Simulation summary

crystal; symmetry; case; theory; remark; result; experiment
Zn2PBr; -; 2D form; r2SCAN meta-GGA; doubtful; conduction band minimum below the vacuum level 3.70 eV; -
cubic Laves phase Zn2Mg; -; -; r2SCAN meta-GGA; -; density of states within about 0.4 eV of the Fermi energy 0.235 states/eV per atom; -
ordered MoSe0.25Te1.75; Pm; -; rev-vdW-DF2; -; "unit cell dimension a 6.067 Å; lattice parameter b 3.505 Å; c-axis lattice parameter 13.98 Å; ρ 7.574 g/cm³; nearest-neighbor distance averaged over all atoms 2.684 Å; angle between the a and c axes of the conventional cell 90.04 degrees"; -
ordered Sn0.25Si0.375Ge0.375; P2_1; 2 + 2 superlattice; GFN1-xTB (tight binding); -; "Hill shear modulus 28.33 GPa; Young's modulus E in the Hill approximation 75.43 GPa"; -
YGdO3; P3m1; -; RPBE; -; largest atomic spin magnetic moment 6.947 μ_B; -
Pt2GeSi; Pmc21; -; r2SCAN meta-GGA; -; density of states within about 0.4 eV of the Fermi energy 0.235 states/eV per atom; -
TaNbSeSTe2; P3m1; 2 + 2 superlattice; r²SCAN+D3(BJ); -; E_form -0.76 eV atom⁻¹; -
Rh2SiGe; Pmc21; 1 + 1 superlattice; SCAN; -; density of states within about 0.4 eV of the Fermi energy 0.351 states/eV per atom; -
ZnCdC2O6; R32; 2 + 2 superlattice; DFT (PBEsol); -; E_form -1.45 eV atom⁻¹; -
In2MnAlO6; P-6m2; 1 + 1 superlattice; PW91; -; total magnetic moment per atom 0.38 Bohr magnetons per atom; -
Ga3AlP2SbAs; Pm; 2 + 2 superlattice; r2SCAN meta-GGA; -; E_form -0.41 eV atom⁻¹; -
C15 Ni2Hf; Fd-3m; -; DFT-LDA; -; density of states within about 0.4 eV of the Fermi energy 0.788 states/eV per atom; -
ordered GeS0.25Se0.75; Pm; -; DFT-LDA; -; electron effective mass 0.23 mₑ; -
Ni2PdPt3Fe2; Pmm2; -; r2SCAN meta-GGA; -; total magnetic moment per atom 1.26 Bohr magnetons per atom; -
ordered Mo0.5W0.5O3; R-3m; 2 + 2 superlattice; DFT (PBEsol); -; theoretical band gap 0.18 eV; -
Ti2Te2P; -; 2D form, two layers, turned 180°, Te over P; r²SCAN+D3(BJ); -; "density of states within about 0.2 eV of the Fermi energy 0.397 states/eV per atom; adhesion energy between the two layers 0.448 J m-2"; -
WSSe; -; 2D form, two layers, turned 180°, Se over S; HSE06@PBE; -; theoretical band gap 1.66 eV; -
Ni6MoCr; P2_1/m; 2 + 2 superlattice; DFT (PBEsol); not the ground state; total magnetic moment per atom 0.17 Bohr magnetons per atom; -
NiMnCd2S4; P3m1; 1 + 1 superlattice; r2SCAN meta-GGA; -; "density of states within about 0.4 eV of the Fermi energy 0.230 states/eV per atom; spin polarization P close to the Fermi level -28.32 %; largest atomic spin magnetic moment 4.258 μ_B"; -
hcp Cd; P6_3/mmc; -; DFT (PBE); doubtful; ρ0λ within the basal plane 11.31 10⁻¹⁶ Ω m²; -
Au2AgIn; Pmm2; -; DFT (PBEsol); -; E_form -0.15 eV atom⁻¹; -
Hf2N2IBr; -; 2D form, two layers, parallel, I over Hf; HSE06@PBE; doubtful; VBM depth below vacuum 5.83 eV; -
ZrIr2; Fd-3m; -; DFT (PBEsol); -; volume 16.5 A^3/atom; volume = 16.61 Å³/atom (diffraction)
SnNi2Ag; Pmm2; -; DFT-LDA; doubtful: it includes the strain energy of another functional's geometry; E_form -0.01 eV atom⁻¹; -
Mg2Zn2S3Te; Pmm2; -; r2SCAN meta-GGA; -; theoretical band gap 1.52 eV; -
ReVHf; Imma; -; BLYP; -; E_form -0.44 eV atom⁻¹; -
Mg3SbAs; P2/c; 2 + 2 superlattice; DFT (PBEsol); -; electron effective mass 0.22 mₑ; -
layered perovskite Ta2SrLi2O7; I4/mmm; -; PBE0@PBE; -; theoretical band gap 4.70 eV; band gap = 3.9 eV (powder, diffuse reflectance)
ZnMgSrN2; P2/m; 1 + 1 superlattice; PET-OMat-S (machine-learned potential); -; volume 14.2 A^3/atom; -
Ti2ZrHfN4; Cm; 1 + 1 superlattice; MACE-MPA-0 (machine-learned potential); -; volume 10.9 A^3/atom; -
SnTe2; -; 2D form, two layers, parallel, Te over Te; r²SCAN+D3(BJ); doubtful; density of states within about 0.2 eV of the Fermi energy 0.369 states/eV per atom; -
Fe2SbSe; P-6m2; -; HSE06 hybrid DFT; -; total magnetic moment per atom 1.14 Bohr magnetons per atom; -